DFT results

NaBeAs (P63/mmc); HSE06 (remark: without LO-TO splitting); highest phonon wavenumber at q = 0 (without LO–TO splitting) 593 cm⁻¹
SrLa4Ti4O15 (P321); r2SCAN (remark: without LO-TO splitting); highest phonon wavenumber at q = 0 (without LO–TO splitting) 794 cm⁻¹
BaAu<sub>2</sub>O<sub>4</sub> (I4<sub>1</sub>/a, #88); r2SCAN (remark: without LO-TO splitting); highest phonon wavenumber at q = 0 (without LO–TO splitting) 625 cm⁻¹
lithium fluoroborate (C222<sub>1</sub>, #20); r2SCAN (remark: without LO-TO splitting); highest phonon wavenumber at q = 0 (without LO–TO splitting) 1118 cm⁻¹
RbLi2AcF6 (P4/mmm); r2SCAN (remark: without LO-TO splitting); highest phonon wavenumber at q = 0 (without LO–TO splitting) 509 cm⁻¹
BeB2Se4 (I-42m); r2SCAN (remark: without LO-TO splitting); highest phonon wavenumber at q = 0 (without LO–TO splitting) 696 cm⁻¹
2H-tungsten diselenide; r2SCAN+rVV10 (remark: without LO-TO splitting); highest phonon wavenumber at q = 0 (without LO–TO splitting) 310 cm⁻¹ [experimental value: highest zone-centre phonon 310 cm⁻¹ (resonant Raman scattering)]
NaLiWO<sub>4</sub> (Cmcm, #63); r2SCAN (remark: without LO-TO splitting); highest phonon wavenumber at q = 0 (without LO–TO splitting) 962 cm⁻¹
NaCdP (P6<sub>3</sub>/mmc, #194); r2SCAN+rVV10 (remark: without LO-TO splitting); highest phonon wavenumber at q = 0 (without LO–TO splitting) 289 cm⁻¹
BaLa<sub>2</sub>BeO<sub>5</sub> (I4/mcm, #140); PBEsol (remark: without LO-TO splitting); highest phonon wavenumber at q = 0 (without LO–TO splitting) 633 cm⁻¹
LaBiNb<sub>2</sub>O<sub>8</sub> (P2, #3); r2SCAN (remark: without LO-TO splitting); highest phonon wavenumber at q = 0 (without LO–TO splitting) 763 cm⁻¹
garnet-type Ca<sub>3</sub>Zn<sub>3</sub>Te<sub>2</sub>O<sub>12</sub>; r2SCAN (remark: without LO-TO splitting); highest phonon wavenumber at q = 0 (without LO–TO splitting) 756 cm⁻¹
CdReCO<sub>6</sub> (P-1, #2); r2SCAN (remark: without LO-TO splitting); highest phonon wavenumber at q = 0 (without LO–TO splitting) 1635 cm⁻¹
MoO3-II (P21/m); r2SCAN (remark: without LO-TO splitting); highest phonon wavenumber at q = 0 (without LO–TO splitting) 1052 cm⁻¹ [experimental value: MoO3 (Pnma): highest zone-centre phonon 996 cm⁻¹ (298 K, b_u Mo-O1 stretch, infrared spectroscopy)]
weberite-type Ho<sub>3</sub>TaO<sub>7</sub>; r2SCAN (remark: without LO-TO splitting); highest phonon wavenumber at q = 0 (without LO–TO splitting) 898 cm⁻¹
Tl2Au2ThTe4 (C2/m); r2SCAN+rVV10 (remark: without LO-TO splitting); highest phonon wavenumber at q = 0 (without LO–TO splitting) 146 cm⁻¹